Calculated properties

With DFT (LDA), we obtain for VS2H in R3m a volume of 12.4 Å^3/atom.
With hybrid DFT (HSE06), we obtain for SrTiV2O8 in P-3m1 (+2.4% biaxial strain in the (11-20) plane) a volume of 15.1 Å^3/atom.
With DFT (PBEsol), we obtain for Fe$_3$PtNi$_4$ in Pmmm (-0.5% uniaxial strain along [100]) a volume of 11.4 Å^3/atom.
Calculations on CdGeI$_4$ in C2/m (at 8 GPa) with rev-vdW-DF2 yield a volume of 28.8 Å^3/atom.
With PET-OMat-S (machine-learned potential), we obtain for Pt$_5$Mn in P4/mmm (remark: not the ground state) a volume of 15.3 Å^3/atom.
Calculations on Pb$_6$CdSnS$_8$ in P2/m with SevenNet-0 (machine-learned potential) yield a volume of 26.0 Å^3/atom.
With DFT (PBEsol), we obtain for La$_2$Sc$_4$As$_2$S in Cm (-0.8% biaxial strain in the (001) plane) a volume of 22.8 Å^3/atom.
With N12, we obtain for ordered Ta$_{0.5}$Nb$_{1.5}$CoSi$_2$ in C2 a volume of 14.0 Å^3/atom.
Calculations on C$_{12}$H$_9$NOS$_2$ in P2$_1$/c with r²SCAN+D3(BJ) yield a volume of 10.7 Å^3/atom. When it is measured, the volume is 11.04 Å³/atom (100 K, diffraction).
With DFT (PBEsol), we obtain for HfCu$_4$Zn in F$\bar{4}$3m (-0.5% uniaxial strain along [110]) a volume of 13.3 Å^3/atom.
Calculations on CuAg$_2$Sn$_4$ in C2/m with optPBE-vdW yield a volume of 23.2 Å^3/atom.
With r²SCAN+D3(BJ), we obtain for CBrN in P4/nmm (at 1.5 GPa) a volume of 19.8 Å^3/atom.
Calculations on ordered TaMoS$_{3.5}$Te$_{0.5}$ in P3m1 with rev-vdW-DF2 yield a volume of 19.5 Å^3/atom.
Calculations on Sc$_6$Cu$_2$Ga$_3$Sn in I4mm with DFT (r2SCAN) yield a volume of 18.8 Å^3/atom.
Calculations on MoWRu6Ge8 in R3 with DFT (PBEsol) yield a volume of 14.4 Å^3/atom.
With DFT (r2SCAN), we obtain for Cu$_5$Sn in Cmmm (at 12 GPa) a volume of 12.3 Å^3/atom.